Relaxed structures from a DFT study of K on Si's site in Si2CN4 (Aea2)

They can include metastable forms and reference structures, such as a clean host or a free molecule. Learned potentials proposed many of the starting structures, and made any amorphous part.

A periodic cell (C12KN48Si23, charge +1, net moment 2 μB), relaxed in HSE06 with forces of up to 0.16 eV/Å left:
84
Lattice="10.9346 0 0 5.4673 -6.963 -7.2743 5.4673 6.963 -7.2743" pbc="T T T"
C 16.431 0.02 -14.318
K 10.769 0.598 -12.507
N 19.018 1.235 -11.965
C 13.736 0.036 -11.864
C 19.012 0.037 -11.872
N 13.392 1.195 -11.879
N 14.012 -1.129 -11.819
N 19.141 -1.149 -11.763
N 10.222 -3.013 -11.342
N 17.044 3.07 -11.339
Si 7.752 -4.347 -9.712
Si 13.079 -4.152 -9.691
Si 16.9 2.625 -9.663
Si 11.458 2.86 -9.677
Si 14.215 4.144 -9.685
Si 15.906 -3.096 -9.607
Si 10.332 -2.771 -9.641
N 11.134 1.195 -9.56
Si 8.676 4.053 -9.617
N 16.597 0.924 -9.479
C 16.541 -0.286 -9.41
C 10.884 0.029 -9.406
N 16.499 -1.497 -9.306
N 10.627 -1.135 -9.279
N 17.014 -4.457 -9.121
N 11.584 -3.727 -8.927
N 14.357 -3.295 -8.889
N 8.807 -3.201 -8.931
N 7.485 3.03 -8.905
N 12.957 3.241 -8.929
N 10.217 3.743 -8.898
N 15.705 3.674 -8.944
N 16.528 -5.562 -8.447
N 16.294 6.111 -7.533
Si 15.912 4.393 -7.383
Si 11.446 -4.118 -7.254
Si 8.681 -2.782 -7.263
Si 14.134 -2.697 -7.286
N 13.756 -1.049 -7.278
Si 7.628 2.847 -7.196
Si 13.197 2.952 -7.247
Si 10.41 4.158 -7.237
C 13.699 0.145 -7.136
N 10.757 5.802 -7.051
N 11.181 -5.763 -6.986
N 8.277 -1.164 -6.987
N 13.642 1.334 -6.974
C 8.057 0.019 -6.932
N 7.829 1.195 -6.825
N 7.551 -3.834 -6.507
N 12.94 -3.66 -6.487
N 10.193 -3.198 -6.508
N 15.639 -2.839 -6.455
N 11.666 3.235 -6.489
N 6.164 3.471 -6.496
N 8.909 3.772 -6.476
N 14.39 4.023 -6.542
Si 5.956 2.994 -4.855
Si 7.64 -4.093 -4.821
Si 13.102 -4.089 -4.831
Si 10.391 -2.867 -4.819
Si 4.878 -2.657 -4.763
Si 11.495 2.766 -4.835
Si 8.774 4.151 -4.796
Si 14.159 4.215 -4.828
C 11.001 -0.073 -4.652
N 11.175 1.111 -4.697
N 5.531 1.353 -4.681
N 10.841 -1.261 -4.568
C 5.372 0.17 -4.602
N 5.203 -1.022 -4.485
N 6.108 -3.701 -4.096
N 8.876 -3.189 -4.066
N 13.013 3.144 -4.083
N 7.468 3.285 -4.067
N 3.388 -3.168 -4.03
N 10.246 3.668 -4.045
N 2.946 1.075 -2.298
N 7.854 1.148 -2.271
N 8.45 -1.174 -2.171
C 2.867 -0.119 -2.174
C 8.152 -0.014 -2.242
N 2.799 -1.303 -2.002
C 10.998 0.244 -0.835

A periodic cell (C12KN48Si23, net moment 1 μB), relaxed in HSE06 with forces of up to 0.18 eV/Å left:
84
Lattice="10.9346 0 0 5.4673 -6.963 -7.2743 5.4673 6.963 -7.2743" pbc="T T T"
C 16.4 0.044 -14.369
C 10.952 -0.597 -13.237
N 10.99 0.206 -12.352
N 19.188 -1.204 -11.914
N 13.837 -1.132 -11.931
C 19.054 -0.007 -11.934
C 13.759 0.066 -11.932
N 18.914 1.182 -11.93
N 13.676 1.263 -11.897
Si 7.733 -4.131 -9.737
Si 13.161 -4.081 -9.728
Si 10.435 -2.75 -9.743
Si 15.851 -2.705 -9.736
Si 11.49 2.869 -9.744
Si 16.972 2.874 -9.743
Si 8.766 4.163 -9.739
Si 14.223 4.193 -9.718
C 10.96 0.059 -9.471
C 16.393 0.085 -9.469
N 10.762 -1.125 -9.447
N 16.148 -1.083 -9.44
N 11.154 1.24 -9.423
N 16.634 1.256 -9.444
N 17.108 -3.718 -9.216
N 11.64 -3.735 -8.997
N 8.929 -3.148 -8.996
N 14.368 -3.129 -8.982
N 7.534 3.23 -8.968
N 12.995 3.244 -8.973
N 10.27 3.819 -8.973
N 15.739 3.81 -8.973
K 16.052 -5.48 -7.673
Si 11.496 -4.103 -7.319
Si 8.752 -2.794 -7.32
Si 14.241 -2.74 -7.283
Si 7.71 2.816 -7.312
Si 13.126 2.846 -7.305
Si 15.884 4.031 -7.294
Si 10.411 4.188 -7.303
N 13.633 -1.147 -7.168
N 11.113 -5.735 -7.094
C 8.204 -0.001 -7.086
C 13.58 0.043 -7.118
N 8.112 1.193 -7.081
N 8.302 -1.196 -7.039
N 13.507 1.242 -7.026
N 5.393 5.706 -7.005
N 10.749 5.823 -7.05
N 7.625 -3.862 -6.579
N 13.005 -3.764 -6.568
N 10.268 -3.146 -6.565
N 15.695 -3.038 -6.553
N 8.895 3.811 -6.558
N 14.368 3.801 -6.559
N 6.184 3.121 -6.547
N 11.631 3.237 -6.541
Si 7.699 -4.095 -4.872
Si 13.161 -4.116 -4.893
Si 4.949 -2.793 -4.936
Si 10.419 -2.771 -4.885
Si 6.019 2.812 -4.851
Si 11.475 2.863 -4.866
Si 8.744 4.196 -4.89
Si 14.203 4.157 -4.879
N 10.799 -1.137 -4.659
C 10.921 0.055 -4.663
N 11.031 1.249 -4.606
N 5.294 -1.16 -4.495
C 5.47 0.018 -4.547
N 5.643 1.214 -4.525
N 13.04 3.115 -4.162
N 4.811 3.849 -4.153
N 6.191 -3.736 -4.139
N 11.646 -3.728 -4.137
N 3.454 -3.203 -4.113
N 8.912 -3.107 -4.112
N 7.534 3.224 -4.132
N 10.266 3.875 -4.146
N 2.923 -1.162 -2.226
N 8.427 -1.127 -2.151
C 2.737 0.018 -2.201
C 8.238 0.054 -2.205
N 8.099 1.248 -2.173
N 2.52 1.198 -2.108

A periodic cell (C12KN48Si23, charge +1, net moment 2 μB), relaxed in DD-RSH-CAM:
84
Lattice="10.9346 0 0 5.4673 -6.963 -7.2743 5.4673 6.963 -7.2743" pbc="T T T"
C 16.419 0.019 -14.339
K 10.764 0.631 -12.523
N 18.994 1.221 -11.967
N 13.996 -1.123 -11.854
C 13.726 0.036 -11.893
C 19.027 0.03 -11.887
N 13.391 1.191 -11.913
N 19.19 -1.145 -11.795
N 10.211 -3.062 -11.328
Si 7.747 -4.347 -9.702
Si 13.077 -4.149 -9.682
Si 16.895 2.634 -9.65
Si 11.464 2.853 -9.663
Si 14.216 4.154 -9.674
Si 15.889 -3.091 -9.6
Si 10.335 -2.786 -9.638
N 11.165 1.179 -9.564
Si 8.684 4.046 -9.607
N 16.611 0.925 -9.478
C 16.529 -0.277 -9.413
C 10.897 0.021 -9.433
N 16.46 -1.481 -9.316
N 10.623 -1.135 -9.338
N 17.008 -4.455 -9.12
N 11.592 -3.719 -8.908
N 14.349 -3.293 -8.877
N 8.82 -3.222 -8.911
N 7.47 3.062 -8.893
N 12.953 3.264 -8.914
N 10.213 3.716 -8.88
N 15.7 3.678 -8.927
N 16.545 -5.584 -8.466
N 16.292 6.111 -7.539
Si 15.917 4.388 -7.37
Si 8.705 -2.772 -7.252
Si 14.109 -2.689 -7.277
N 13.741 -1.044 -7.281
Si 11.445 -4.123 -7.242
Si 7.632 2.849 -7.195
Si 13.187 2.951 -7.24
Si 10.407 4.16 -7.229
C 13.667 0.141 -7.147
N 10.724 5.813 -7.074
N 11.187 -5.774 -7.013
N 8.318 -1.147 -7.012
C 8.089 0.026 -6.963
N 13.591 1.322 -6.998
N 7.852 1.193 -6.87
N 7.567 -3.789 -6.472
N 12.934 -3.661 -6.469
N 10.203 -3.202 -6.488
N 11.67 3.261 -6.467
N 6.167 3.457 -6.485
N 8.91 3.765 -6.465
N 14.4 3.989 -6.526
N 15.599 -2.861 -6.426
Si 7.648 -4.092 -4.797
Si 13.102 -4.098 -4.817
Si 10.397 -2.854 -4.803
Si 11.485 2.776 -4.822
Si 5.959 2.975 -4.847
Si 8.763 4.152 -4.792
Si 14.163 4.202 -4.82
Si 4.873 -2.663 -4.738
C 10.992 -0.056 -4.661
N 11.189 1.117 -4.705
N 5.572 1.325 -4.694
N 10.806 -1.234 -4.582
C 5.388 0.153 -4.612
N 5.198 -1.028 -4.495
N 6.12 -3.692 -4.074
N 12.995 3.167 -4.061
N 7.462 3.29 -4.055
N 11.588 -3.865 -4.042
N 3.398 -3.202 -4.007
N 8.894 -3.207 -4.043
N 10.227 3.664 -4.03
C 8.162 -0.004 -2.252
N 2.912 1.069 -2.311
N 7.861 1.149 -2.281
N 8.464 -1.157 -2.19
C 2.871 -0.119 -2.198
N 2.843 -1.297 -2.041
C 10.997 0.241 -0.838

A periodic cell (C12KN48Si23, net moment 3 μB), relaxed in DD-RSH-CAM with forces of up to 0.17 eV/Å left:
84
Lattice="10.9346 0 0 5.4673 -6.963 -7.2743 5.4673 6.963 -7.2743" pbc="T T T"
C 16.393 0.046 -14.391
C 10.933 -0.621 -13.275
N 10.997 0.173 -12.396
N 13.847 -1.124 -11.958
C 19.067 -0.005 -11.958
N 18.902 1.173 -11.956
N 19.23 -1.192 -11.944
C 13.748 0.066 -11.95
N 13.646 1.254 -11.917
Si 7.745 -4.133 -9.734
Si 13.169 -4.082 -9.712
Si 10.441 -2.754 -9.733
Si 15.838 -2.7 -9.735
Si 11.485 2.868 -9.734
Si 16.972 2.869 -9.73
Si 8.76 4.164 -9.719
Si 14.22 4.192 -9.701
N 10.739 -1.118 -9.482
N 16.115 -1.069 -9.485
C 10.96 0.056 -9.505
C 16.393 0.084 -9.501
N 11.176 1.226 -9.465
N 16.669 1.239 -9.473
N 17.127 -3.68 -9.232
N 11.657 -3.716 -8.977
N 8.947 -3.176 -8.975
N 14.379 -3.146 -8.959
N 12.977 3.268 -8.957
N 10.254 3.794 -8.953
N 15.723 3.771 -8.954
N 7.517 3.255 -8.941
K 16.104 -5.44 -7.646
Si 11.503 -4.105 -7.307
Si 8.784 -2.782 -7.311
Si 14.237 -2.737 -7.265
Si 7.706 2.818 -7.297
Si 13.11 2.848 -7.298
Si 15.873 3.994 -7.28
Si 10.407 4.192 -7.293
N 13.649 -1.136 -7.193
N 11.136 -5.745 -7.119
N 8.355 -1.178 -7.069
C 8.222 0.006 -7.112
C 13.552 0.041 -7.145
N 8.093 1.188 -7.11
N 13.433 1.23 -7.061
N 10.713 5.836 -7.076
N 5.35 5.68 -7.026
N 7.64 -3.813 -6.545
N 12.996 -3.747 -6.546
N 10.276 -3.165 -6.541
N 15.674 -3.026 -6.519
N 6.188 3.118 -6.525
N 11.633 3.264 -6.523
N 8.9 3.797 -6.541
N 14.369 3.76 -6.536
Si 13.165 -4.116 -4.88
Si 4.937 -2.786 -4.914
Si 10.428 -2.77 -4.87
Si 11.47 2.864 -4.86
Si 8.74 4.197 -4.881
Si 14.204 4.153 -4.869
Si 7.703 -4.091 -4.844
Si 6.021 2.807 -4.831
N 10.772 -1.125 -4.673
C 10.923 0.056 -4.673
N 11.062 1.24 -4.621
N 5.276 -1.148 -4.495
C 5.473 0.019 -4.539
N 5.67 1.205 -4.514
N 6.198 -3.71 -4.12
N 11.659 -3.71 -4.115
N 3.457 -3.219 -4.081
N 8.929 -3.124 -4.088
N 13.024 3.142 -4.146
N 7.529 3.239 -4.111
N 4.801 3.824 -4.134
N 10.252 3.853 -4.133
N 2.956 -1.148 -2.237
N 8.46 -1.117 -2.172
C 2.735 0.018 -2.21
C 8.254 0.055 -2.217
N 8.096 1.24 -2.187
N 2.48 1.187 -2.122

A periodic cell (C12KN48Si23, charge +2, atomic moments summing to 0.7 μB), relaxed in r2SCAN with forces of up to 0.30 eV/Å left:
84
Lattice="10.9346 0 0 5.4673 -6.963 -7.2743 5.4673 6.963 -7.2743" pbc="T T T"
C 16.451 0.03 -14.311
C 11.852 -0.031 -13.674
N 12.379 1.008 -13.276
N 19.013 1.271 -11.934
Si 13.011 2.117 -11.94
C 19.166 0.077 -11.823
N 13.79 -1.36 -11.728
N 19.373 -1.11 -11.694
N 11.571 2.923 -11.389
C 13.701 -0.251 -11.298
N 13.574 0.897 -10.889
Si 14.136 4.043 -9.852
Si 13.159 -4.22 -9.783
Si 10.433 -2.94 -9.782
Si 8.792 4.264 -9.787
Si 15.819 -2.691 -9.743
Si 11.444 2.759 -9.67
Si 16.92 2.972 -9.743
Si 7.601 -4.068 -9.575
N 16.067 -1.028 -9.575
C 16.328 0.155 -9.535
N 16.581 1.332 -9.452
N 11.013 1.073 -9.314
C 10.785 -0.077 -9.132
N 11.647 -3.864 -9.021
N 14.315 -3.165 -9.022
N 8.913 -3.142 -8.997
N 12.968 3.139 -8.959
N 7.516 3.36 -9.03
N 10.255 3.766 -8.973
N 15.688 3.98 -8.998
N 10.508 -1.291 -8.92
N 17.039 -3.518 -8.786
Si 9.347 -2.137 -7.689
N 6.129 -3.437 -7.366
Si 14.22 -2.713 -7.363
Si 7.666 2.962 -7.365
K 15.049 -5.805 -7.278
Si 11.517 -4.14 -7.313
Si 13.223 2.918 -7.269
Si 10.457 4.165 -7.29
Si 15.949 4.393 -7.283
N 13.873 -1.089 -7.085
C 8.14 0.128 -7.083
N 7.968 1.303 -7.135
N 10.841 5.799 -7.075
N 8.3 -1.085 -6.977
C 13.792 0.121 -7.042
N 11.142 -5.735 -6.934
N 13.707 1.321 -6.942
N 5.71 6.001 -6.885
N 15.82 -3.153 -6.69
N 13.054 -3.748 -6.59
N 10.312 -3.081 -6.641
N 6.152 3.271 -6.603
N 8.929 3.823 -6.558
N 11.678 3.191 -6.523
N 14.381 4.03 -6.543
Si 5.993 2.763 -4.964
Si 13.145 -4.044 -4.883
Si 5.064 -2.887 -4.932
Si 10.267 -2.876 -4.934
Si 8.759 4.023 -4.868
N 5.554 1.134 -4.768
Si 11.511 2.755 -4.849
Si 14.188 4.223 -4.816
N 5.569 -1.289 -4.667
C 5.558 -0.079 -4.744
N 10.422 -1.206 -4.593
C 10.801 -0.055 -4.641
N 11.157 1.104 -4.65
N 8.785 -3.514 -4.256
N 11.615 -3.68 -4.169
N 3.49 -3.098 -4.2
N 7.523 3.026 -4.191
N 4.832 3.816 -4.17
N 10.271 3.708 -4.097
N 12.978 3.214 -4.031
N 8.146 -1.29 -2.525
C 8.097 -0.094 -2.431
N 3.058 -1.048 -2.284
C 2.708 0.103 -2.173
N 8.075 1.109 -2.23
N 2.354 1.249 -2.003
